Calculated properties

Crystal; Space group; Functional; Result; measured
GdCoGa2; Cmcm; r2SCAN meta-GGA; "volumetric mass density 8.49 g cm⁻³; ΔE vs. competing phases 87 meV atom⁻¹; atomization energy per atom 4.08 eV atom⁻¹; DOS at the Fermi level 0.66 per eV per atom"; -
L12 MnNi3; Pm-3m; r2SCAN meta-GGA; V/N 11.2 Å³/atom; volume 11.60 Å³/atom (diffraction)